Calculations on Al5PAs4 [I-4m2] with GFN1-xTB (tight binding) yield an arithmetic mean of the Voigt and Reuss shear moduli of 29.56 GPa, a VRH Young's modulus of 77.42 GPa, a c$_{11}$ of 115.0 GPa, a c$_{12}$ of 33.48 GPa, a c$_{13}$ of 55.12 GPa and a c$_{33}$ of 92.76 GPa.
With DFT-PBE, we obtain for cubic K2SiF6 [Fm-3m] (+2% biaxial strain in the (001) plane) (remark: without LO-TO splitting) a maximum zone-center phonon frequency (no LO-TO splitting) of 702 cm^-1. Measurements on unstrained K2SiF6 (cubic, Fm-3m) find a highest zone-centre phonon of 722 cm⁻¹ (powder, infrared and INS).
With DFT-r2SCAN, we obtain for GaCaSiH [P3m1, trigonal] an effective mass of electrons of 0.26 m_e.
With PBE+U, we obtain for Mn5AgF12 [Cmmm] a magnetic moment per atom of 1.3 μB/atom.
With GW (G0W0@PBE), we obtain for AlB2N3 [Cm] (+2% uniaxial strain along [001], other dimensions held) a computed minimum direct energy gap of 4.606 eV.
Calculations on strontium zirconium titanium oxide (Sr$_{2}$ZrTiO$_{6}$) [Amm2, orthorhombic] with DFT-PBEsol yield a wavenumber of the lowest-lying optical phonon at the Brillouin zone centre (negative if imaginary) of 69.91 cm^-1.
With PET-OMAD-S (machine-learned potential), we obtain for barium strontium molybdenum oxide (Ba$_{3}$SrMo$_{4}$O$_{16}$) [P1, triclinic] (+0.75% (010) biaxial strain) a volume per atom of 16 Å³/atom.
With DFT-r2SCAN, we obtain for a freestanding sheet of CaH$_{2}$O$_{2}$ (both in-plane lattice constants changed by +3%) a wavenumber of the lowest-lying optical phonon at the Brillouin zone centre (negative if imaginary) of 237.2 cm^-1.
Calculations on CoNbSe4 [P-6m2] (-1.5% biaxial strain in the (0001) plane) with rev-vdW-DF2 yield a density of states N(E) averaged over approximately E$_{F}$ ± 0.2 eV of 0.725 states/eV per atom, a ΔE vs. the undeformed cell of 5.136 meV atom⁻¹ and an average of the two in-plane principal stresses (tension taken as positive) of -2.838 GPa.
Calculations on aluminum zinc indium oxide (AlZnInO$_{4}$) [R3m, rhombohedral] (keeping the ScZnInO$_{4}$ lattice) with DFT-r2SCAN (remark: doubtful) yield a hole conductivity effective mass (directional harmonic mean) of 3.275 m_e.
With revPBE, we obtain for zirconium chromium antimonide (Zr$_{10}$CrSb$_{5}$) [I422, tetragonal] (+2% uniaxial deformation along [110], cell otherwise fixed) a density of states N(E) averaged over approximately E$_{F}$ ± 0.4 eV of 0.891 states/eV per atom, a ΔE vs. the undeformed cell of 5.743 meV atom⁻¹ and a longitudinal stress in uniaxial tension (+) or compression (−) of 3.996 GPa.
With HSE06@PBE, we obtain for GeSi$_{7}$ [Pmm2, orthorhombic] (under 3 GPa) a computed minimum direct energy gap of 1.162 eV.